First-principles data

Formula	Symmetry	measured	Functional	Remark	Top optical phonon [cm-1]
V2O5 (vanadium pentoxide)	C2/m	V2O5 (layered V2O5 (PDF 41-1426), Pmmn): highest zone-centre phonon 996 cm⁻¹ (powder, operando Raman spectroscopy)	r²SCAN+rVV10	without LO-TO splitting	1035
SiPN3	P21	-	r²SCAN+rVV10	without LO-TO splitting	1329
CaCo2O4	I41/a	-	r²SCAN+U	without LO-TO splitting	671
yttrium hafnate pyrochlore	-	-	r2SCAN	without LO-TO splitting	800
CaPbZr2O6	Pmc21	-	r²SCANh	without LO-TO splitting	789
La4O4Se3	Amm2	-	r2SCAN	without LO-TO splitting	471
double perovskite Sr2CdTeO6	-	-	r2SCAN	without LO-TO splitting	718